Simulation summary

When monoclinic Th2MnN3 (space group C2/m) is calculated with LDA, the volume is 13.6 Å³/atom.

When HfZrTa2Se8 (space group P2/m) is calculated with LDA, the theoretical band gap is 0.00 eV.

When orthorhombic Hf2SnGeO8 (space group Immm) (biaxial ε∥ = -2.4%, (001) plane) is calculated with PBE, the hole mass (harmonic mean over directions) is 1.741 m_e, the energy relative to the unstrained cell is 26.19 meV/atom and the mean in-plane stress, positive in tension is -15.24 GPa.

Experimentally, SiC (α, wurtzite, P63mc) has an electron mass of 0.6 m_e. We ran mBJ on 24R-SiC and found that its mean electron mass is 0.51 m_e.

When trigonal InGa3Al2As6 (space group P3m1) (biaxial ε∥ = -1%, (11-20) plane) is calculated with r2SCAN, the strain normal to the (11-20) plane is 0.628 %.

When triclinic In2Al2As3P (space group P1) is calculated with HSEsol (remark: doubtful: it includes the strain energy of another functional's geometry), the energy relative to the Fmm2 order is 0.906 meV/atom.

When orthorhombic PdNiSi2 (space group Pmn2_1) (+1% [001] uniaxial strain) is calculated with LDA (remark: doubtful), the density of states within about 0.2 eV of the Fermi level is 0.249 states/eV per atom.

We ran LAK on monoclinic AsB3O6 (space group C2) and found that its mean electron mass is 1.15 m_e.

We ran PET-OMAD-S (machine-learned potential) on monoclinic ordered Si0.5Sn0.5 (space group Cm) (biaxial ε∥ = -2%, (010) plane) and found that its energy relative to the unstrained cell is 7.131 meV/atom and its mean in-plane stress, positive in tension is -2.114 GPa.

When unstrained BaO (NaCl type, Fm-3m) is measured, the smallest direct gap is 3.98 eV (single crystal, 2 K, direct gap at X point). When B8 BaO (biaxial ε∥ = -1%, (0001) plane) is calculated with PBE0+SOC, the theoretical smallest direct gap is 4.559 eV.

When tetragonal ordered Ge0.5Si0.5O2 (space group I-4) (biaxial ε∥ = +1.2%, (110) plane) is calculated with r2SCAN, the energy relative to the unstrained cell is 0.750 meV/atom and the mean in-plane stress, positive in tension is 0.931 GPa.

When an isolated sheet of NbMoSe4 is calculated with PBE, the work function is 5.48 eV.

When GeSi4C5 (space group P3m1) (-0.5% biaxial strain in the (0001) plane) is calculated with PBEsol, the theoretical smallest direct gap is 2.646 eV.

We ran HSE06@PBE on trigonal In5AlP3As3 (space group P3m1) (sheared by +5.4% between the [11-20] and [1-100] axes) and found that its theoretical smallest direct gap is 0.782 eV.

We ran MACE-MPA-0 (machine-learned potential) on ZrNbO4 (space group C2/m) and found that its volume is 13.9 Å³/atom.

We ran r2SCAN on PbSi7 (space group Pm) and found that its mean distance from the Pb site to its 4 nearest neighbours is 2.592 Å.

When orthorhombic Zr2Cr3Fe (space group Amm2) is calculated with PBE, the largest spin moment on one atom is 1.060 μB.

When rhombohedral WTaCAl (space group R3m) is calculated with optB86b-vdW, the density of states within about 0.2 eV of the Fermi level is 0.750 states/eV per atom and the mean Fermi velocity is 3.765 10⁵ m/s.

When tetragonal ZnSnO2 (space group P4mm) is calculated with LDA, the lowest optical phonon at the zone centre (negative if imaginary) is 153.9 cm⁻¹.

When tetragonal LiCuBr2 (space group P-4m2) (biaxial ε∥ = +1.5%, (001) plane) is calculated with PBE+D3(BJ), the lattice constant a is 4.189 Å, the lattice constant c is 4.999 Å, the density is 4.359 g/cm³, the mean distance to the nearest neighbour is 2.490 Å, the shortest distance from Li to its first shell of neighbours is 2.490 Å and the longest distance from Li to its first shell of neighbours is 2.490 Å.

We ran PBE on tetragonal V2CN (space group P4/mmm) and found that its density of states within about 0.2 eV of the Fermi level is 0.669 states/eV per atom and its mean Fermi velocity is 4.545 10⁵ m/s.

We ran r2SCAN on cubic Sr2MgReS6 (space group Fm-3m) and found that its density of states within about 0.2 eV of the Fermi level is 0.615 states/eV per atom.

We ran LDA on a sheet of Zn3NiBr8 and found that its net moment is 0.17 μB/atom.

We ran LDA on trigonal Sn2S2SeTe (space group P3m1) and found that its volume is 24.8 Å³/atom.

We ran PBE0@PBE on an isolated sheet of GaS (under an in-plane biaxial strain of +4.5%) and found that its ionization energy is 6.92 eV.

In the lab, TiO2 (anatase, I41/amd) at ambient pressure shows a hole mass of 0.8 m_e. We ran PBEsol+U on tetragonal TiO2 (space group P4_2/nmc) (at a pressure of 16 GPa) and found that its hole mass (harmonic mean over directions) is 1.087 m_e.

When monoclinic TiSnS4 (space group P2/m) (at a pressure of 4 GPa) is calculated with PBE, the density of states within about 0.2 eV of the Fermi level is 0.162 states/eV per atom.

When Ba2BiTaO6 (R-3) is measured, the band gap is 3.2 eV (film, 40 nm, optical absorption). When rhombohedral Ba2BiTaO6 (biaxial ε∥ = -2%, (0001) plane) is calculated with HSE06, the theoretical band gap is 3.61 eV.

When CuGaO2 (space group Cmmm) (started as Cmmm (form 1)) is calculated with r²SCAN+D3(BJ) (remark: doubtful), the density of states within about 0.2 eV of the Fermi level is 0.213 states/eV per atom and the spin polarisation near the Fermi level is -64.80 %.

We ran PBEsol on C14 NbCr2 and found that its theoretical band gap is 0.00 eV.

We ran WC on tetragonal Ti4TaC5 (space group I4/mmm) (in the unit cell of Zr4TaC5) and found that its density of states within about 0.2 eV of the Fermi level is 0.249 states/eV per atom.

When rhombohedral HfWCSi (space group R3m) (biaxial ε∥ = +0.8%, (0001) plane) is calculated with PBEsol, the density of states within about 0.2 eV of the Fermi level is 0.356 states/eV per atom, the mean Fermi velocity is 3.801 10⁵ m/s, the energy relative to the unstrained cell is 1.149 meV/atom and the mean in-plane stress, positive in tension is 1.840 GPa.